DFT results

tetragonal Ca1 Si2 (space group I4_1/amd, No. 141) | DFT-PBE | average DOS within approximately ±0.2 eV of the Fermi level: 0.261 states/eV per atom
trigonal Co1 Ni2 Si6 (space group P-3m1, No. 164), +0.75% biaxial strain parallel to (0001) | TPSS | average DOS within approximately ±0.2 eV of the Fermi level: 0.201 states/eV per atom
rhombohedral Al1 In1 N1 Sb1 (space group R3m, No. 160), -2.25% uniaxial deformation along [1-100], cell otherwise fixed | DFT-PBEsol | average DOS within approximately ±0.2 eV of the Fermi level: 0.247 states/eV per atom
hexagonal Nb1 S2 Te2 W1 (space group P-6m2, No. 187) | PBE+D3(BJ) | average DOS within approximately ±0.2 eV of the Fermi level: 0.679 states/eV per atom
rhombohedral ordered EuIn0.5Al1.5 (space group R-3m, No. 166) | SCAN (remark: doubtful) | average DOS within approximately ±0.2 eV of the Fermi level: 1.207 states/eV per atom | spin polarization near the Fermi level: 60.92 %
α-Zr (space group P63/mmc) | DFT-r2SCAN | average DOS within approximately ±0.2 eV of the Fermi level: 0.843 states/eV per atom
trigonal C3 Si2 Ta1 (space group P3m1, No. 156) | rVV10 | average DOS within approximately ±0.2 eV of the Fermi level: 0.346 states/eV per atom
monoclinic Ni2 Pd1 Pt1 Si4 (space group Pm, No. 6), -3.6% biaxial strain parallel to (010) | DFT-r2SCAN | average DOS within approximately ±0.2 eV of the Fermi level: 0.296 states/eV per atom
orthorhombic Nb1 W3 (space group Cmmm, No. 65) | TPSS | average DOS within approximately ±0.2 eV of the Fermi level: 0.404 states/eV per atom | Fermi-surface average of v_F: 7.481 10⁵ m/s
WReS4 (space group P-6m2) | DFT (LDA) | average DOS within approximately ±0.2 eV of the Fermi level: 0.587 states/eV per atom
orthorhombic Al3 N1 P1 Sb1 (space group Imm2, No. 44) | PBE+D4 | average DOS within approximately ±0.2 eV of the Fermi level: 0.207 states/eV per atom
hexagonal S4 Ta1 W1 (space group P-6m2, No. 187), pressure: 1.5 GPa | optB88-vdW | average DOS within approximately ±0.2 eV of the Fermi level: 0.399 states/eV per atom
cubic B1 La1 Zn3 (space group Pm-3m, No. 221), pressure: 4 GPa | DFT-PBEsol | average DOS within approximately ±0.2 eV of the Fermi level: 0.828 states/eV per atom
monoclinic Ag2 Cu1 Ni3 Sn2 (space group Pm, No. 6) | RPBE | average DOS within approximately ±0.2 eV of the Fermi level: 0.493 states/eV per atom
trigonal Cr1 N2 Ti1 (space group P3m1, No. 156), uniaxial strain ∥ [0001]: +0.75% | DFT-PBE | average DOS within approximately ±0.2 eV of the Fermi level: 0.667 states/eV per atom | Fermi-surface average of v_F: 3.330 10⁵ m/s | spin polarization near the Fermi level: -17.93 % | maximum site-projected spin moment: 2.120 μB | strain-induced change in total energy: 0.206 meV per atom | tension-positive uniaxial stress: 0.758 GPa
Ge1 Pb1 S2 Se2, two-dimensional (2D) nanosheet | DFT-PBE | average DOS within approximately ±0.2 eV of the Fermi level: 0.264 states/eV per atom
rock-salt AgF, +2.25% biaxial strain parallel to (001) | DFT-PBE (remark: doubtful) | average DOS within approximately ±0.2 eV of the Fermi level: 0.138 states/eV per atom
trigonal Cl1 Hg2 P1 (space group P3m1, No. 156) | PBE+D4 | average DOS within approximately ±0.2 eV of the Fermi level: 0.152 states/eV per atom
tetragonal O6 Ru1 Sr2 Ti1 (space group P4/mmm, No. 123), pressure: 4.5 GPa | DFT (LDA) | average DOS within approximately ±0.2 eV of the Fermi level: 0.380 states/eV per atom | spin polarization near the Fermi level: 14.54 % | maximum site-projected spin moment: 0.345 μB
LiInAsCl (space group P-6m2) | DFT-r2SCAN | average DOS within approximately ±0.2 eV of the Fermi level: 1.061 states/eV per atom | Fermi-surface average of v_F: 2.292 10⁵ m/s
C40 VSi2 (space group P6422) | DFT-PBE | average DOS within approximately ±0.2 eV of the Fermi level: 0.587 states/eV per atom | Hill-averaged shear modulus G_H: 148.4 GPa | Young's modulus E in the Hill approximation: 347.0 GPa | energy difference ΔE with respect to the P6222 phase: 0.00 meV per atom | ν_VRH: 0.169 | aggregate compressional wave velocity V_P: 8.960 km s⁻¹ [expt.: shear modulus 147.9 GPa (single crystal, Hill average of measured single-crystal elastic constants), Young's modulus 331 GPa, Poisson's ratio 0.167, longitudinal speed of sound 8.76 km/s (by ultrasonic measurement)]
orthorhombic Hg3 Sb1 (space group Pmmm, No. 47), pressure: 8 GPa | PBE+D3(BJ) | average DOS within approximately ±0.2 eV of the Fermi level: 0.430 states/eV per atom | Fermi-surface average of v_F: 9.558 10⁵ m/s
trigonal ordered Sn0.125Si0.875 (space group P3m1, No. 156), uniaxial strain ∥ [0001]: +3.6% | DFT-PBEsol | average DOS within approximately ±0.2 eV of the Fermi level: 0.145 states/eV per atom | strain-induced change in total energy: 14.13 meV per atom | tension-positive uniaxial stress: 5.667 GPa
cubic Li2 Na1 Pb1 (space group Fm-3m, No. 225) | DFT (LDA) | average DOS within approximately ±0.2 eV of the Fermi level: 0.400 states/eV per atom | Fermi-surface average of v_F: 6.698 10⁵ m/s | Hill-averaged shear modulus G_H: 19.01 GPa | Young's modulus E in the Hill approximation: 46.60 GPa | elastic constant C11: 42.06 GPa | elastic constant C12: 21.38 GPa